When coulsonite (FeV2O4) is calculated with AM05, the net magnetization is 0.01 Bohr magnetons per atom. As measured, FeV2O4 (Fd-3m) has a saturation moment per atom of 0.151 μB (spinel).

When fluorite-type mercury difluoride is calculated with rVV10, the volume per atom is 14.9 Å³/atom. As measured, it has a volume of 14.17 Å³/atom (diffraction).

We ran GGA-PBEsol on Nb3Br8 (space group R-3m) and found that its enthalpy of formation is -0.98 eV per atom.

When NaSmP2S6 (space group P2_1/c) (at the r2SCAN geometry) is calculated with r2SCAN with independent particles and HSE06's gap, where absorption reaches 1 per μm (remark: by direct transitions alone, 0.12 eV above the indirect gap; 4f levels left out), the computed optical band gap energy is 3.91 eV.